First-principles data

| compound | symmetry | case | functional | remark | result | experimental value |
|---|---|---|---|---|---|---|
| Ta-W-Mn compound Ta3WMn2 | - | (101) thin film, film thickness ~12 Å, {310}-oriented with respect to the parent cubic axes, Cr in place of the outermost Mn | DFT-PBEsol | - | calculated VBM–CBM gap 0.00 eV | - |
| BaSrCuSi2O7 | P21 | - | DFT-PBEsol | - | bulk modulus K 91 GPa | - |
| barium scandium ruthenium oxide (Ba2ScRuO6) | Fm-3m | - | DFT (r2SCAN) | not the ground state | DOS near EF (about ±0.4 eV) 0.058 states/eV per atom; degree of spin polarisation around EF 63.44 %; maximum local spin moment 1.988 Bohr magnetons | ordered moment 2.04 μB (for Ru, 3 K, neutron powder diffraction) |
| nickel cobalt sulphide | I41/amd | Ga substituting for Ni, substitution level 1/4 | DFT-PBEsol | - | substitution energy E_sub 0.20 eV | - |
| ordered LaP0.2Sb0.8 | I4/mmm | neutral missing Sb atom (site 2 of 2), 30-atom supercell | MVS | - | DOS near EF (about ±0.4 eV) 0.261 states/eV per atom | - |
| Fe-Pd compound Fe2Pd7 | Fmmm | (010) slab, 11.3 Å thick | hybrid DFT (HSE06) | doubtful: it includes the strain energy of another functional's geometry | γ_surf 1.35 J/m² | - |
| vanadium palladium nickel germanide (VPd2NiGe2) | P-4m2 | neutral Pd antisite on the vanadium site, 24-atom simulation cell, with respect to the elemental phases | PET-OMat-S (machine-learned potential) | - | formation energy -1.14 eV | - |
| CuAgRb2Br4Cl2 | I4/mmm | neutral Cu antisite on the Ag site, 40-atom supercell | hybrid DFT (HSE06) | - | calculated maximum gap around the Fermi energy 2.821 eV; calculated E_gap (HOMO-LUMO) 0.292 eV | - |
| CrSeI | P21/m | ultrathin sheet, layer count 1 | rVV10 | - | conduction band minimum below the vacuum level 4.48 eV | - |
| Ag-Zn-In compound Ag9ZnIn2 | P4/mmm | - | BLYP | - | DOS near EF (about ±0.4 eV) 0.298 states/eV per atom | - |
| In3AsSSe2 | Pmn21 | - | hybrid DFT (HSE06) | - | volume 29.6 A^3/atom | - |
| Rh2HoB2C | I4/mmm | - | hybrid DFT (HSE06) | not the ground state | DOS near EF (about ±0.2 eV) 0.212 states/eV per atom; degree of spin polarisation around EF 0.24 %; maximum local spin moment 4.015 Bohr magnetons | - |
| Rh-Pt compound Rh2Pt | Pnma | (100) slab, 10.8 Å thick | AM05 | doubtful: it includes the strain energy of another functional's geometry | γ_surf 2.77 J/m² | - |
| BaCa2LaAg4 | R-3m | - | DFT-PBEsol | - | DOS near EF (about ±0.4 eV) 0.692 states/eV per atom | - |
| PdSiS3 | C2/m | - | r²SCAN+rVV10 | - | lattice parameter a 14.00 angstrom; unit-cell parameter b 3.402 angstrom; c 9.077 angstrom; density 3.707 g/cm3; mean NN distance 2.178 angstrom; β angle of the conventional unit cell 107.0 degrees | - |
| PtSSe | R-3m | ultrathin sheet, layer count 1 | r²SCAN+D3(BJ) | doubtful | ionization potential (IP) 5.90 eV | - |
| CuInS2 | R3m | (11-20) surface, 3.9 Å film | DFT (r2SCAN) | - | mean NN distance 2.309 angstrom; slab thickness between the outermost nuclei 2.518 angstrom; shortest nearest-neighbor distance 2.204 angstrom | - |
| rock-salt hafnium(III) nitride | Fm-3m | Au substituting for Hf, substitution level 1/27 | DFT-PBEsol | - | substitution energy E_sub 6.37 eV | - |
| hafnium platinum sulfide (HfPtS4) | C2/m | ultrathin sheet, layer count 2 | rev-vdW-DF2 | - | energy of cleavage 0.30 J/m² | - |
| rock-salt gallium monotelluride(110) surface | - | 6.1 Å thick | TASK | doubtful | electron work function 4.52 eV | - |
| TlSe-type In0.5Ga0.5Se(100) surface | - | 4.0 Å thick | r²SCAN+D3(BJ)-ATM | - | calculated smallest valence-to-conduction band gap at the same k-point 0.343 eV | - |
| Nb-V-Al compound Nb2V3Al | R-3m | - | PET-MAD-S 1.6 (machine-learned potential) | - | bulk modulus K 142 GPa | - |
| lead(II) squarate | I41/amd | neutral missing C atom (2-fold site), 36-atom supercell | r²SCAN+rVV10 | - | cell spin magnetic moment 2 Bohr magnetons; maximum local spin moment 0.685 Bohr magnetons | - |
| Cu7Si | Fm-3m | As substituting for Si, 1 in 4 | r²SCAN+SOC | doubtful: it includes the strain energy of another functional's geometry | substitution energy E_sub 0.66 eV | - |